Within r2SCAN, rhombohedral Pb2LuTaO6(01-12) surface [R3] (remark: perhaps lowered by a distortion) is found to have a surface formation energy of 0.90 J m-2.
Within r2SCAN+rVV10, cubic Ba4P6N12S [I-43m] is found to have a calculated bandgap energy of 3.74 eV.
rhombohedral AuHgIn [R-3m] was studied in r2SCAN, where its formation energy per atom equals -0.15 eV per atom.
tetragonal CdZn2BeTe4 [P-4m2] (carriers: both) was studied in HSE06 with spin-orbit coupling where it matters, over all directions, where its average electron effective mass equals 0.15 m0.
monoclinic Lu5Pb3Ge(010) surface [C2/m] was studied in r2SCAN, where its surface formation energy equals 1.03 J m-2.
Within HSE06, CuCd2GaS4 [Cm] is found to have a smallest vertical energy difference, up to 5 eV, between the electron band and the next band near the conduction band edge in HSE06 of 1.38 eV.
orthorhombic KAlSb4(103) surface [Pnma] was studied in r2SCAN+rVV10 (remark: perhaps lowered by a distortion), where its surface formation energy equals 0.56 J m-2.
Within r2SCAN, cubic Ba3LaTi4O12 [Im-3m] is found to have a volume of 12.6 Å³/atom.
KAu11Ga20 [P4/mmm] was studied in r2SCAN+rVV10, where its formation energy per atom equals -0.22 eV per atom.
orthorhombic perovskite NaSbO3 (temperature: 300, bands: hse06, carriers: electrons, doping: 19) was studied in derived from HSE06 and from r2SCAN's bands fitted to HSE06's (with spin-orbit coupling), where its calculated SOC-corrected band gap equals 3.02 eV. Experimentally, NaSbO3 (ilmenite, R-3) has a band gap of 3.6 eV.
Within HSE06, monoclinic Dy2WO6 [C2/c] (remark: 4f levels left out) is found to have a calculated minimum vertical gap between the valence and conduction bands of 4.10 eV.
Within r2SCAN+rVV10, rhombohedral Mg4Pd3CuGeSb3 [R3m] is found to have a net spin moment of 0.00 μB/atom.
Within r2SCAN, orthorhombic perovskite CaRuO3 is found to have a shear modulus G of 83 GPa and an E of 219 GPa.
monoclinic NaLi2In3Se3S3 [Cm] was studied in r2SCAN+rVV10, where its net spin moment equals 0.00 μB/atom.
hexagonal LaNiP(20-23) surface [P6_3/mmc] (nonmagnetic calculation) was studied in r2SCAN, where its surface formation energy equals 1.27 J m-2.
Within PBEsol, cubic ZnGa3 [Pm-3m] is found to have a net spin moment of 0.00 μB/atom.
Within r2SCAN, the (20-23) surface of HfTiN2 [P63/mmc] is found to have a surface formation energy of 2.09 J m-2.
Within r2SCAN, trigonal K3Na3CaMn12Ga4As12Te4 [P-3m1] is found to have a largest site-resolved magnetic moment of 4.07 μB, a net magnetization of 0.00 T and a lowest energy among non-FM spin configurations, referenced to FM of -279.6 meV per magnetic atom.
orthorhombic K2OsO4 [Amm2] was studied in r2SCAN+rVV10, where its largest site-resolved magnetic moment equals 0.67 μB, its net magnetization equals 0.00 T and its lowest energy among non-FM spin configurations, referenced to FM equals -63 meV per magnetic atom.
trigonal Sc12N5S6 [P-31m] was studied in a learned potential, on a structure that the potential relaxed and DFT didn't, where its equilibrium volume V_0 from ML force field relaxation only (no DFT relaxation) equals 14.88 Å³/atom, its MLIP formation energy (MLIP-relaxed structure, no DFT relaxation) equals -1.970 eV per atom and its machine-learned force field energy above the hull of competing phases (MLFF-optimised geometry, not optimised by DFT) equals 48 meV/atom.
Within r2SCAN, Zn2SeS [P-4m2] is found to have a net spin moment of 0.00 μB/atom.
Within HSEsol, defect chalcopyrite HgAl2Te4 is found to have a volume of 31.5 Å³/atom.
Within Meep, on r2SCAN+U, orthorhombic BiCu2O4 [Imma] is found to have an extinction ratio of the wire grid at 193 nm of 22.8 dB and a transmission of the wire grid at 193 nm of 35 %.
Within r2SCAN, Ba2Os3IrB4 [P-4m2] is found to have a formation energy per atom of -0.35 eV per atom.
Within r2SCAN, Ca3Sc2S5 [R-3m] is found to have a formation energy per atom of -2.28 eV per atom.
Within r2SCAN, half-Heusler MnPtSb is found to have a largest site-resolved magnetic moment of 4.12 μB, a net magnetization of 0.81 T, a magnitude of the spin polarisation of the Fermi-level density of states of 43 % and a lowest energy among non-FM spin configurations, referenced to FM of 125 meV per magnetic atom. As measured, it has an ordered moment of 4.02 μB (for Mn, XMCD sum rules) and a saturation magnetisation of 0.691 T (bulk value, approximate).
Within Boltzmann equation in r2SCAN+rVV10, trigonal IrSiSe3 [P-31m] (temperature: 300) is found to have a r²SCAN+rVV10 κ_l,avg at T = 300 K of 21.0 W/m·K, a lattice contribution to the thermal conductivity along the least conducting axis at 300 K, calculated by solving the BTE with the r²SCAN functional of 1.54 W/m·K, a lattice thermal conductivity anisotropy ratio κ_max/κ_min at 300 K (BTE, r2SCAN) of 19.87, a mean relative phonon linewidth at 300 K (BTE, r2SCAN) of 0.44 % and a Wigner coherence term as a fraction of the total lattice thermal conductivity at 300 K (r2SCAN, Boltzmann transport) of 0.44 %.
Within r2SCAN, the (103) surface of Li2CuIn2AlTe6 [I-42d] is found to have a surface formation energy of 0.36 J m-2.
wurtzite BeSe [P6_3mc] was studied in r2SCAN+rVV10, where its B_0 equals 81 GPa. Experiment gives BeSe (zincblende, F-43m) a bulk modulus of 92 GPa.
Within G0W0@r2SCAN, before the exciton, trigonal Si3N4 [P3] is found to have a one-shot GW bandgap before subtracting the exciton binding energy of 6.88 eV.
Within HSE06, cubic Zn2Pt3O8 [P4_332] is found to have a calculated bandgap energy of 2.48 eV.
SiSe [P63mc] was studied in HSE06, where its calculated bandgap energy equals 2.46 eV.